First-principles data

crystal  symmetry  case  measured  theory  volume [Å³/atom]
yttrium monoaluminate  R-3c, No. 167  at 2 GPa  YAlO3 (P63/mmc) at ambient pressure: volume 12.34 Å³/atom (diffraction)  PET-OMat-S (machine-learned potential)  10.3
LaBi2FeO6  R3, No. 146  -  -  PBE  15.7
LiPtIn2  Fm-3m, No. 225  -  -  PET-OMAD-S (machine-learned potential)  17.3
tetragonal zircon BiVO4  I41/amd  -  volume 14.63 Å³/atom (diffraction)  LDA  14.0
AlB2-type yttrium diboride  -  -  volume 12.12 Å³/atom (diffraction)  PBEsol  11.8
SnSi3Ge4  R3m  -  -  LDA  22.5
Pt3Zn3Sn2  Pmm2, No. 25  -  -  PBEsol  16.8
EuCo2Al9  P6/mmm, No. 191  uniaxially strained by +4.5% along [1-100]  unstrained EuCo2Al9 (P6/mmm): volume 17.40 Å³/atom (293 K, diffraction)  MACE-MPA-0 (machine-learned potential)  17.7
W3MoS8  P-6m2, No. 187  at 4 GPa  -  GFN1-xTB (tight binding)  16.2
cubic perovskite strontium titanium oxide  -  -  volume 11.91 Å³/atom (diffraction)  CHGNet 0.3.0 (machine-learned potential)  12.3
Ni3Sn2Sb2  Cm, No. 8  +1% equibiaxial strain in (001)  -  LDA  17.5
WMo5  P2/m, No. 10  -  -  PBEsol  15.4
hollandite-type KIr4O8  I4/m, No. 87  uniaxially strained by -1% along [001]  unstrained KIr4O8 (I4/m): volume 12.23 Å³/atom (110 K, diffraction)  MACE-MPA-0 (machine-learned potential)  12.7
Sc2InN3  P-3m1, No. 164  -  -  PBEsol  11.7
Y2ScBN4  Cm, No. 8  -  -  LDA  14.9
WZ aluminium arsenide  -  uniaxially strained by -1.2% along [11-20]  unstrained AlAs (F-43m): volume 22.67 Å³/atom (diffraction)  PET-MAD-S 1.6 (machine-learned potential)  22.8